Computed values

Calculations on Ru (space group Fm-3m) with WC yield a density of electronic states g(E) within roughly 0.4 eV on either side of the Fermi level of 1.069 states/eV per atom. Experiment gives unstrained As2Te3 (alpha, monoclinic, C2/m) a highest zone-centre phonon of 200 cm⁻¹ (powder, 300 K, Raman spectroscopy). With HSE06+D3, we obtain for alpha-arsenic tritelluride (space group C2/m, no. 12) ((001) in-plane biaxial strain of +1%) (remark: without LO-TO splitting) a maximum zone-center phonon frequency (no LO-TO splitting) of 213 cm^-1. Calculations on Sr3PbSe4 (space group P4/mmm, no. 123) ((001) in-plane biaxial strain of -0.5%) with HSE06 hybrid DFT yield a computed Eg of 1.73 eV. With PET-OMat-S (machine-learned potential), we obtain for Mg2RhAl3 (space group P63/mmc) an elastic stiffness coefficient c44 of 46.57 GPa, a νH of 0.299, a polycrystalline longitudinal sound velocity of 6.312 km/s, an aggregate shear-wave velocity VS of 3.380 km/s and a θD^el of 437.5 K.